Calculated properties

[DFT (PBE)] TaNb2N3 (P-6m2): density of electronic states g(E) within roughly 0.2 eV on either side of the Fermi level = 0.090 states/eV per atom
[WC] HfZrMo4 (F-43m), under an applied pressure of 15 GPa: density of electronic states g(E) within roughly 0.2 eV on either side of the Fermi level = 0.526 states/eV per atom
[PET-OMAD-S (machine-learned potential)] InGa3Al2N6 (P3m1): average volume per atom = 12 Å3/atom
[DFT (PBEsol)] wurtzite gallium phosphide, -0.8% strain applied along the [0001] axis: average volume per atom = 20 Å3/atom [observed: unstrained GaP (F-43m): volume 20.24 Å³/atom (diffraction)]
[DFT (PBEsol)] cubic strontium titanate, +0.8% strain applied along the [110] axis: ρ = 5.143 g/cm^3, average distance from each atom to its closest neighbor = 2.108 Å, shortest bond length from Ti to its first coordination sphere = 1.943 Å, maximum first-shell bond length around titanium = 1.952 Å, mean transverse normal strain = -0.192 % [observed: unstrained SrTiO3 (isometric, Pm-3m): density 5.13 g/cm³ (single crystal)]
[DFT (PBE)] BaCaTi2O6 (P4/mmm), ordering with P4/mmm symmetry, 67% of pairs unlike (remark: doubtful: it includes the strain energy of another functional's geometry): relative energy E_rel (reference: Fm-3m ordering) = -6.952 meV atom⁻¹
[DFT (PBEsol)] Cd2MgS3 (P3m1): length of lattice vector a = 4.086 Å, lattice parameter c = 9.976 Å, ρ = 3.975 g/cm^3, average distance from each atom to its closest neighbor = 2.485 Å, shortest bond length from Cd to its first coordination sphere = 2.517 Å, maximum first-shell bond length around cadmium = 2.528 Å
[DFT (PBEsol)] Ga3Al3P5As (P3m1), on the lattice of In3Al3P5As: average distance from each atom to its closest neighbor = 2.464 Å, ⟨dNN⟩ (Ga site, 4-fold coordination) = 2.472 Å